C5H5ClCuN3O2 (P21/c): calculated and measured properties

Volume. Calculations give 10.63 Å³/atom with r2SCAN+rVV10. In the lab it is 11.16 Å³/atom (100 K, diffraction).